First-principles data

We ran PBEsol on AuIF6 (space group R-3) and found that its volume is 21.1 Å³/atom. We ran r²SCAN on Sc2Mn2Ga2C (space group C2/m) (at 20 GPa) and found that its computed band gap is 0.00 eV. When double perovskite TaLa2LiO6 (under 12 GPa pressure) is calculated with r2SCAN+D3(BJ)-ATM, the volume is 11.7 Å³/atom. We ran LDA on ordered Cu2Zn0.5Cd0.5O4 (space group F-43m) and found that its density of states within about 0.4 eV of the Fermi level is 0.962 states/eV per atom and its largest spin moment on one atom is 0.000 μB. We ran TM on C18H12F4 (space group P-1) (remark: doubtful: it includes the strain energy of another functional's geometry) and found that its energy of formation is -0.24 eV/atom. When CrAl3 (space group I4/mmm) (-1% uniaxial strain along [001]) is calculated with MACE-MPA-0 (machine-learned potential) (remark: not the ground state), the volume is 14.5 Å³/atom. When stannite Cu2HgSnSe4 (space group I-42m) (+2% biaxial strain in the (001) plane) is calculated with MVS, the median energy of the optical transitions is 3.575 eV. We ran PBEsol on Be3Hg2SnSe6 (space group C2) and found that its hole mass (harmonic mean over directions) is 1.126 m_e. In the lab, unstrained SiO2 (Cc) shows a volume of 14.74 Å³/atom (diffraction). We ran r²SCAN on silicon dioxide (space group Cc) (+1.5% (001) biaxial strain) and found that its volume is 15.5 Å³/atom. Experiment gives Cu4P2O9 (P-1) a volume of 11.25 Å³/atom (diffraction). We ran MACE-MPA-0 (machine-learned potential) on Cu4P2O9 (space group Pnma) and found that its volume is 12.0 Å³/atom. Measurements on unstrained HfO2 (phase not stated) find a band gap of 5.68 eV (approximate value). We ran M11 on antipolar orthorhombic hafnia (+3% shear deformation between [001] and [010]) and found that its computed band gap is 11.84 eV. We ran r²SCAN on ordered Sn0.5Si0.5O2 (space group P312) (-1.5% (0001) biaxial strain) and found that its volume is 19.0 Å³/atom. We ran BEEF-vdW on Cd5MgS4Te2 (space group P3m1) and found that its elastic constant C44 is 11.96 GPa, its Poisson's ratio (Hill average) is 0.354, its longitudinal speed of sound in a polycrystal is 3.650 km/s, its transverse speed of sound in a polycrystal is 1.737 km/s and its elastic Debye temperature is 188.2 K. We ran PBEsol on Mo8Nb (space group I4/mmm) (remark: without LO-TO splitting) and found that its top optical phonon is 270 cm-1. When BaKAs (space group F-43m) is calculated with PBEsol, the lowest optical phonon at the zone centre (negative if imaginary) is 104.8 cm⁻¹ and the birefringence (extraordinary less ordinary index) is 0.000. We ran PBEsol on ordered Mg0.25Hg0.75S0.25Se0.75 (space group P3m1) and found that its elastic constant C44 is 11.64 GPa, its Poisson's ratio (Hill average) is 0.376, its longitudinal speed of sound in a polycrystal is 3.218 km/s, its transverse speed of sound in a polycrystal is 1.434 km/s and its elastic Debye temperature is 159.8 K. We ran SevenNet-l3i5 (machine-learned potential) on Al4Cu5Pt (space group P3m1) (-3.6% (0001) biaxial strain) and found that its energy relative to the unstrained cell is 31.15 meV/atom and its mean in-plane stress, positive in tension is -11.18 GPa. When In3Ru2Ti3 (space group P-62m) is calculated with LAK, the density of states within about 0.2 eV of the Fermi level is 0.741 states/eV per atom. We ran LDA on VTl2SCl5 (space group I4mm) (+3% (001) biaxial strain) (remark: doubtful: the result may owe much to the strain of another method's geometry) and found that its computed band gap is 0.56 eV. When Nb3Mo5 (space group P4/mmm) is calculated with HSE12s, the volume is 16.1 Å³/atom. When B6PBi3Sb2 (space group P3m1) is calculated with GAM, the computed band gap is 0.00 eV. We ran LDA on CrNb5 (space group Cmmm) and found that its density of states within about 0.2 eV of the Fermi level is 1.265 states/eV per atom. We ran PBEsol+U on Mn2CeBaO6 (space group P4/mmm) and found that its volume is 11.5 Å³/atom. When LaNiO3 (space group R-3c) (+1.5% biaxial strain in the (0001) plane) is calculated with SevenNet-0 (machine-learned potential), the energy relative to the unstrained cell is 3.254 meV/atom and the mean in-plane stress, positive in tension is 2.988 GPa.